Computed values

Experiment gives AlF3 (R-3c) a band gap of 11.0 eV (approximate value). With DFT-PBE, we obtain for α-AlF3 in R-3c a calculated bandgap of 7.56 eV.
Calculations on InAl3O6 in No. 148 with DFT (LDA) yield a calculated direct band gap of 3.993 eV.
Calculations on Hf2P2S in No. 164 with DFT-PBE yield a second-order elastic constant C44 of 39.96 GPa, a ν_VRH of 0.303, a v_L (polycrystal) of 3.562 km/s, a shear sound speed (polycrystalline) of 1.894 km/s and an elastic-constant Debye temperature T_D of 235.2 K.
With AM05, we obtain for YZn5 in No. 191 (cell parameters taken from YNi5) a density of states within about 0.2 eV of the Fermi energy of 0.290 states/eV per atom.
Experimentally, Si0.5Ge0.5 (alloy, amorphous) has an optical gap of 1.45 eV (film, hydrogenated a-Si,Ge:H, about 50 at.% Ge, glow discharge, Tauc plot). With PBE0@PBE, we obtain for SiGe in No. 166 a calculated bandgap of 1.54 eV.
With DFT-PBEsol, we obtain for HfTiSi4 in No. 22 (pressurized to 2.5 GPa) a density of states within about 0.2 eV of the Fermi energy of 0.347 states/eV per atom.
As measured, unstrained IrTe2 (C2) has a volume of 23.77 Å³/atom (100 K, diffraction). With DFT-PBE, we obtain for pyrite IrTe2 (+3% [111] uniaxial strain) a mean atomic volume of 23.6 Å3/atom.
With DFT-PBE, we obtain for CoNiGe2 in Pmn21 a ΔE_f of -0.27 eV atom⁻¹.
Calculations on SnGeBi4S8 in No. 12 with DFT (LDA) (remark: doubtful: the gap is so narrow that the bands may be inverted) yield a hole effective mass (harmonic mean over directions) of 0.148 m0.
Calculations on delta-AuSn (strained +4.5% in shear between [0001] and [11-20]) with PET-OMat-S (machine-learned potential) (remark: without LO-TO splitting) yield a highest phonon wavenumber at q = 0 (without LO–TO splitting) of 153 cm⁻¹.
Calculations on Si2C in P3m1 (at 4 GPa) with DFT-PBEsol yield a cell parameter a of 3.024 Å, a lattice parameter c of 18.56 Å, a mass density of 3.080 g/cm³, a nearest-neighbor distance averaged over all atoms of 1.970 Å, a smallest first-neighbour distance of silicon of 1.858 Å and a distance from silicon to the furthest atom in its first coordination sphere of 2.520 Å.
Calculations on VSnTe4 in No. 10 with rVV10 (remark: not the ground state) yield a mass density of 6.239 g/cm³, a nearest-neighbor distance averaged over all atoms of 2.786 Å, a cell parameter a of 6.235 Å, a cell length b of 3.870 Å, a lattice parameter c of 7.529 Å and a β (conventional cell) of 94.95 deg.